Calculations on pyrite-type MnSe2 (r²SCAN-relaxed geometry) with G0W0 from r²SCAN+U yield a calculated least direct gap of 2.00 eV.

Experimentally, NaF (Fm-3m) has a band gap of 11.5 eV (approximate value). Calculations on B1 NaF with RPBE yield a calculated least direct gap of 6.03 eV.

Calculations on reedmergnerite (NaSi3BO8) with LAK yield a calculated least direct gap of 6.12 eV.

Experimentally, BeSe (F-43m) has a smallest direct gap of 5.5 eV (zincblende, direct gap at zone centre). Calculations on zinc-blende BeSe (F-43m) with r²SCAN0 yield a calculated least direct gap of 6.56 eV.

Measurements on RbSb (P212121) find a band gap of 0.88 eV. Calculations on orthorhombic RbSb (P2_12_12_1) (geometry: r2SCAN-rVV10) with GLLB-SC yield a calculated least direct gap of 1.47 eV.

As measured, Pb7Bi4Se13 (C2/m) has a band gap of 0.29 eV (monoclinic). Calculations on monoclinic Pb7Bi4Se13 (C2/m) with HSE06+D3 yield a calculated least direct gap of 0.83 eV.

Experiment gives BaSrTi2O6 (alloy, Pm-3m) a smallest direct gap of 3.96 eV (film, optical transmittance). Calculations on BaSrTi2O6 (Fm-3m) with HSE06+D3 yield a calculated least direct gap of 3.37 eV.

Measurements on Zn3P2S8 (P-4n2) find a band gap of 3.12 eV (optical). With DD-RSH-CAM with spin-orbit coupling, we obtain for tetragonal Zn3P2S8 (P-4n2) (r²SCAN-relaxed geometry) a calculated least direct gap of 4.05 eV.

Calculations on spinel ZnGa2O4 (Fd-3m) (r²SCAN-relaxed geometry) with evGW0 yield a calculated least direct gap of 5.53 eV.

Calculations on orthorhombic PdSe2 (Pbca) (on the r2SCAN+rVV10 structure) with LAK yield a calculated least direct gap of 0.76 eV.

Calculations on tetragonal NaInTe2 (I4/mcm) with RPBE yield a calculated least direct gap of 0.86 eV.

Experimentally, SrPbO3 (Pnma) has a band gap of 1.76 eV (optical). With r²SCAN0, we obtain for orthorhombic perovskite SrPbO3 a calculated least direct gap of 2.31 eV.

Calculations on omeiite (OsAs2) (Pnnm) with DFT-HSE06 yield a calculated least direct gap of 1.62 eV.

Calculations on K3B6O10Br (R3m) with r²SCAN+D3 yield a calculated least direct gap of 5.97 eV.

In experiments on ZrW2O8 (P213), the optical gap is 4.0 eV (at an unstated temperature). Calculations on ZrW2O8 (P213) (on the r2SCAN structure) with DFT-HSE06 yield a calculated least direct gap of 5.27 eV.

In experiments on RbSn2Br5 (I4/mcm), the optical gap is 3.2 eV (powder, optical spectroscopy). With HSE06+D3, we obtain for RbSn2Br5 (I4/mcm) a calculated least direct gap of 3.21 eV.